{"compound": "orthorhombic W₂MoSi₆", "space_group": "C222", "method": "PBEsol", "lattice parameter a [Å]": 4.579, "lattice parameter b [Å]": 7.941, "length of lattice vector c [Å]": 6.598, "density [g/cm3]": 8.751, "mean nearest-neighbour distance [Å]": 2.558, "shortest Mo–X distance (X in the first shell) [Å]": 2.565}
{"compound": "tetragonal silver aluminum telluride", "space_group": "I-42d", "method": "PET-OMAD-S (machine-learned potential)", "B0 [GPa]": 47}
{"compound": "hexagonal InAlO₃", "space_group": "P6₃/mmc", "method": "PET-OMat-S (machine-learned potential)", "volume [A^3/atom]": 11.2}
{"compound": "monoclinic CoPtGeSi", "space_group": "P2₁", "method": "PBE", "shortest Pt–X distance (X in the first shell) [Å]": 2.383, "longest Pt–neighbour distance in the first coordination sphere [Å]": 2.955}
{"compound": "Sn2SiGeO8", "space_group": "Cmmm", "system": "at 2 GPa", "method": "revPBE", "calculated VBM–CBM gap [eV]": 1.69}
{"compound": "BaCO3", "space_group": "R3m", "method": "HSE06", "calculated VBM–CBM gap [eV]": 6.14}
{"compound": "monoclinic NiAgCu₂", "space_group": "P2₁/m", "system": "-2% biaxial strain parallel to (010)", "method": "PBEsol", "lattice parameter a [Å]": 4.455, "lattice parameter b [Å]": 2.699, "length of lattice vector c [Å]": 8.326, "density [g/cm3]": 9.905, "mean nearest-neighbour distance [Å]": 2.477, "shortest Ag–X distance (X in the first shell) [Å]": 2.599}
{"compound": "InBNSb", "space_group": "R3m", "method": "PBEsol", "volume [A^3/atom]": 17.1}
{"compound": "cubic Ni₃Pt", "space_group": "Fm-3m", "method": "LDA", "mean density of states in a window of roughly ±0.2 eV centred on EF [states/eV per atom]": 1.913, "Fermi-surface average of vF [10⁵ m/s]": 2.186, "highest spin magnetic moment among all atomic sites [μB]": 0.000}
{"compound": "orthorhombic HfZrN", "space_group": "Cmmm", "system": "P = 16 GPa", "method": "LDA", "density of states at the Fermi level [states/eV per atom]": 0.493}
{"compound": "monoclinic Sc₅In₂N₇", "space_group": "C2/m", "system": "C2/m ordering, 33% unlike pairs", "method": "RPBE", "remark": "doubtful: it includes the strain energy of another functional's geometry", "E − E(C2/m order, 38% unlike pairs) [meV/atom]": -0.129}
{"compound": "ZrSnCl6", "space_group": "P-31m", "method": "LDA", "hole conductivity effective mass (directional harmonic mean) [m₀]": 0.721}
{"compound": "trigonal Ga₂BAs₃", "space_group": "P3m1", "system": "+2% biaxial strain parallel to (0001)", "method": "MACE-MPA-0 (machine-learned potential)", "remark": "without LO-TO splitting", "highest phonon wavenumber at q = 0 (without LO–TO splitting) [cm⁻¹]": 428}
{"compound": "trigonal ordered InSe₀.₇₅S₀.₂₅", "space_group": "P3m1", "method": "PBE+D2", "remark": "doubtful: it includes the strain energy of another functional's geometry", "enthalpy of formation [eV/atom]": -0.32}
{"compound": "NdLaBr4", "system": "sheet, +1.5% biaxial strain in its plane", "method": "PBEsol", "net spin moment [μ_B/atom]": 0.70}
{"compound": "wurtzite Si₀.₅Ge₀.₅", "space_group": "P6₃mc", "method": "RPBE", "remark": "doubtful: it includes the strain energy of another functional's geometry", "enthalpy of formation [eV/atom]": 0.05}
{"compound": "Zr4In2BO", "space_group": "P-3m1", "method": "PBEsol", "density [g/cm3]": 7.104, "mean nearest-neighbour distance [Å]": 2.501, "lattice parameter a [Å]": 3.392, "length of lattice vector c [Å]": 14.57, "average Zr-site bond length (3 nearest neighbors) [Å]": 2.306}
{"compound": "rhombohedral HfSiC₂", "space_group": "R3m", "system": "+2% biaxial strain parallel to (0001)", "method": "rev-vdW-DF2", "strain energy [meV/atom]": 10.21, "average of the two in-plane principal stresses (tension taken as positive) [GPa]": 6.003}
{"compound": "tetragonal CsLiTa₂O₆", "space_group": "P4/mmm", "method": "PBEsol", "volume [A^3/atom]": 12.9}
{"compound": "HfSn3O8", "space_group": "Pmmm", "method": "PBEsol", "calculated VBM–CBM gap [eV]": 0.95}
{"compound": "In3AlN3As", "space_group": "Pmmm", "method": "PBE", "mean density of states in a window of roughly ±0.2 eV centred on EF [states/eV per atom]": 0.174}
{"compound": "tetragonal Sm₄Co₃Ga₁₆", "space_group": "P4/mmm", "experiment": "volume 17.81 Å³/atom (293 K, diffraction)", "method": "PBE", "volume [A^3/atom]": 18.1}
{"compound": "Ta2Ge", "space_group": "P-3m1", "experiment": "Ta2Ge (phase not stated): band gap 0 eV (a metal, no gap)", "method": "PBE", "calculated VBM–CBM gap [eV]": 0.00}
{"compound": "orthorhombic Zr₂W₃Ti₃Si₈", "space_group": "Pmm2", "method": "optB88-vdW", "remark": "doubtful: it includes the strain energy of another functional's geometry", "enthalpy of formation [eV/atom]": -0.20}
{"compound": "trigonal V₂SSe₂", "space_group": "P-3m1", "system": "P = 0.5 GPa", "method": "PBE+D3(BJ)", "lattice parameter a [Å]": 3.619, "length of lattice vector c [Å]": 9.684, "density [g/cm3]": 4.413, "mean nearest-neighbour distance [Å]": 2.269, "shortest V–X distance (X in the first shell) [Å]": 2.163, "longest V–neighbour distance in the first coordination sphere [Å]": 2.428}
{"compound": "Ti2V2Si3Ge", "space_group": "Pm", "system": "-2.4% uniaxial strain along [100]", "method": "MACE-MPA-0 (machine-learned potential)", "volume [A^3/atom]": 14.0}
{"compound": "rhombohedral Mn₂HfTiO₆", "space_group": "R3", "system": "+0.5% biaxial strain parallel to (0001)", "method": "SevenNet-l3i5 (machine-learned potential)", "strain energy [meV/atom]": 0.531, "average of the two in-plane principal stresses (tension taken as positive) [GPa]": 1.458}
{"compound": "InSbSeTe2", "system": "sheet, on the lattice of BiSbSeTe2", "method": "rSCAN", "remark": "doubtful", "conduction band minimum below the vacuum level [eV]": 4.51}
{"compound": "cubic perovskite barium titanate", "system": "uniaxially strained by +1.5% along [111]", "method": "rigid-ion Morse (force field)", "strain energy [meV/atom]": 2.729, "uniaxial normal stress (compression negative) [GPa]": 4.529}
{"compound": "ZrWTe8", "space_group": "P422", "system": "+0.8% uniaxial strain along [110]", "method": "PBEsol", "lattice parameter a [Å]": 6.499, "length of lattice vector c [Å]": 6.867, "density [g/cm3]": 7.421, "mean nearest-neighbour distance [Å]": 2.841, "shortest W–X distance (X in the first shell) [Å]": 2.829, "longest W–neighbour distance in the first coordination sphere [Å]": 2.831}
{"compound": "SnGeSi2O8", "space_group": "Pm", "system": "-2% biaxial strain in the (001) plane", "method": "PBEsol", "calculated VBM–CBM gap [eV]": 2.57}
{"compound": "orthorhombic Pb₃Hg₃STe₅", "space_group": "Pmmm", "method": "r2SCAN", "volume [A^3/atom]": 30.4}